Calculations on HfZrTi₂As₂ (space group I4mm) (at 5 GPa) with LDA yield a volume of 16.2 Å³ per atom.
With r2SCAN, we obtain for Sr₂Cu₃Ge (space group R3̄m) a volume of 19.8 Å³ per atom.
Calculations on L12 NbRu₃ (+1% uniaxial strain along [001]) with HSE06 yield a volume of 14.3 Å³ per atom.
Calculations on La₃As₂S (space group Immm) with PBEsol yield a volume of 27.2 Å³ per atom.
Calculations on Mg₄RhPd₂Au (space group R3̄m) (-1% uniaxial strain along [0001]) with PET-MAD-S 1.6 (machine-learned potential) yield a volume of 15.7 Å³ per atom.
With SOGGA, we obtain for In₂Al₂N₃As (space group Pm) (-2% biaxial strain in the (001) plane) a volume of 14.8 Å³ per atom.
Calculations on PbSi5C6 (space group Pmm2) with HISS yield a volume of 11.1 Å³ per atom.
Calculations on PdNi2AgSn2 (space group Cmmm) (+0.8% biaxial strain in the (100) plane) with HSE06 yield a volume of 18.0 Å³ per atom.
Calculations on LaPd2 (space group Fd-3m) with SevenNet-0 (machine-learned potential) yield a volume of 20.1 Å³ per atom.
With PBEsol, we obtain for Li₃NbO₄ (space group I4̄2m) a volume of 11.3 Å³ per atom. As measured, Li3NbO4 (C2/m) has a volume of 9.39 Å³/atom (20 K, diffraction).
Calculations on AgHg2BSe2S2 (space group Pmn21) with SevenNet-l3i5 (machine-learned potential) yield a volume of 23.4 Å³ per atom.
Calculations on ordered In₀.₂Al₀.₈P (space group R3m) (at 3 GPa) with PET-OMAD-S (machine-learned potential) yield a volume of 20.6 Å³ per atom.
Calculations on In2S3 (space group Imm2) (+1% uniaxial strain along [100]) with SevenNet-l3i5 (machine-learned potential) yield a volume of 28.1 Å³ per atom. In the lab, unstrained In2S3 (R-3c) shows a volume of 21.83 Å³/atom (diffraction).
With r2SCAN, we obtain for GaPOSe₂S (space group P1) a volume of 23.1 Å³ per atom.
With r2SCAN, we obtain for CuAg₂SnTe₄ (space group I4̄2m) a volume of 30.9 Å³ per atom.
Calculations on Ti₃SeS₅ (space group P31m) with rVV10 yield a volume of 20.1 Å³ per atom.
With PBEsol, we obtain for Al3GaO6 (space group Cm) a volume of 9.8 Å³ per atom.
With LDA, we obtain for half-Heusler TaFeSb (+1.6% biaxial strain in the (111) plane) a volume of 16.8 Å³ per atom.
Calculations on BaCuSn₃ (space group I4mm) (+0.5% biaxial strain in the (100) plane) with PBEsol yield a volume of 26.1 Å³ per atom.
With rSCAN, we obtain for CuAu3I4 (space group P-43m) a volume of 32.0 Å³ per atom.
Calculations on Ar (space group P6₃/mmc) (at 3 GPa) with SCAN+rVV10 yield a volume of 26.1 Å³ per atom.
Calculations on Sr₂CdO₂ClBr (space group I4mm) with PBEsol yield a volume of 20.3 Å³ per atom.
Calculations on KCuO (space group I4/mmm) with SevenNet-l3i5 (machine-learned potential) yield a volume of 20.3 Å³ per atom. As measured, it has a volume of 19.82 Å³/atom (diffraction).
With PBEsol, we obtain for Al3Pt (space group Pm-3m) a volume of 14.8 Å³ per atom.
With PBEsol, we obtain for CdZn₃Se₃Te (space group Cm) a volume of 25.1 Å³ per atom.
With SOGGA11, we obtain for GaAlBAs₃ (space group P3m1) (+1.5% biaxial strain in the (0001) plane) a volume of 20.1 Å³ per atom.
With PET-OMat-S (machine-learned potential), we obtain for Ge₃Si₁₁ (space group R3m) (+2.4% uniaxial strain along [1-100]) a volume of 21.3 Å³ per atom.
Calculations on CdSnAsSb (space group R3m) with BLYP yield a volume of 34.9 Å³ per atom.
Calculations on SrCaAu2P2 (space group Imm2) with PET-OMat-S (machine-learned potential) yield a volume of 22.5 Å³ per atom.
With PET-OMat-S (machine-learned potential), we obtain for KAcSeTe (space group R3m) a volume of 38.6 Å³ per atom.
With HSE12s, we obtain for wurtzite ZnO a volume of 11.8 Å³ per atom. Experimentally, it has a volume of 11.90 Å³/atom (293 K, diffraction).
Calculations on CaLa₂Ir (space group R3m) (at 2 GPa) with r2SCAN yield a volume of 35.0 Å³ per atom.